Simulation summary

According to DFT-PBEsol, SrRh<sub>2</sub>SiGe [No. 129] (remark: doubtful) has a density of states within about 0.2 eV of the Fermi level of 0.540 states/eV per atom.
According to DFT-PBEsol, FrMnBr3 [P63/mmc] (remark: not the ground state) has a lattice constant a of 7.621 Å, a lattice constant c of 6.415 Å, a density of 5.329 g/cm³, a mean distance to the nearest neighbour of 2.887 Å and a mean distance from Fr to its 12 nearest neighbours of 3.874 Å.
According to PET-MAD-S 1.6 (machine-learned potential), the (100) surface of Hg3ZnSe4 [I-42m] (12.0 Å film) has a surface energy of 0.41 J/m².
According to r²SCAN+SOC, a neutral vacancy on the iridium sublattice (site 2 of 3) in ordered IrGa<sub>0.2</sub>Al<sub>0.8</sub> [No. 123] (40 atoms/cell) has a density of states within about 0.4 eV of the Fermi level of 0.211 states/eV per atom.
According to DFT-HSE06, the (1 0 1) facet of V<sub>5</sub>Se<sub>4</sub> [No. 87] (film 9.2 angstroms in thickness) (remark: doubtful: it includes the strain energy of another functional's geometry) has a surface energy of 1.34 J/m².
According to DFT-HSE06, La2NiRuO6 [P21/c] has a volume of 12.3 Å³ per atom. Experimentally, La2NiRuO6 (P21/c) has a volume of 12.28 Å³/atom (diffraction).
At the DFT-HSE06 level, a (001) slab of Nb<sub>2</sub>Co<sub>7</sub> (~12 Å thick, outermost Co replaced by Ru) shows a density of states within about 0.2 eV of the Fermi level of 0.365 states/eV per atom, a spin polarisation near the Fermi level of -0.92 % and a largest spin moment on one atom of 1.966 μB.
At the DFT-PBEsol level, a (110) slab of MnFe<sub>3</sub>PtPd (approximately 8 Å thick, indexed in the ordered unit cell, with Ni on the outermost Mn sites) (remark: doubtful) shows a density of states within about 0.2 eV of the Fermi level of 1.110 states/eV per atom and a spin polarisation near the Fermi level of -44.63 %.
According to DFT-PBEsol, neutral silver on the antimony site in AgSbO<sub>3</sub> [No. 12] (30 atoms/cell) has a calculated widest gap near the Fermi level of 0.322 eV and a calculated gap between filled and empty levels of 0.322 eV. Experiment gives undoped AgSbO3 (phase not stated) a band gap of 2.3 eV.
According to DFT-PBEsol, BaSrCu2O3 [P-1] has a mean electron mass of 0.82 electron masses.
At the M05-2X level, PbBiO<sub>2</sub>F [No. 11] shows a calculated widest gap near the Fermi level of 5.896 eV and a calculated gap between filled and empty levels of 5.896 eV.
At the DFT-HSE06 level, AuAg<sub>4</sub>Sn [No. 38] shows a density of states within about 0.2 eV of the Fermi level of 0.222 states/eV per atom.
According to DFT-r2SCAN, Y substituting for Zr in ZrTa2SiC4 [P3m1] (1 in 4) has a lattice constant a of 3.369 Å, a lattice constant c of 11.21 Å, a mean distance from the doped site to its 4 nearest neighbours of 2.308 Å and a change in volume per atom of 1.005 %.
At the DFT-PBEsol level, the (010) surface of LaCrOSe2 [C2/m] (3.9 Å film) shows a net moment of 0.60 μB per atom.
According to HSEsol, the (1 1 0) facet of cotunnite (PbCl<sub>2</sub>) (film 7.2 angstroms in thickness) has a calculated band gap of 4.25 eV. In the lab, PbCl2 (Pnma) shows a band gap of 4.86 eV (probably a direct gap, at an unstated temperature, from optical spectra, on microcrystals embedded in NaCl).
According to HSEsol, beta-TaNO has a calculated band gap of 3.03 eV. When it is measured, the band gap is 2.5 eV (approximate value).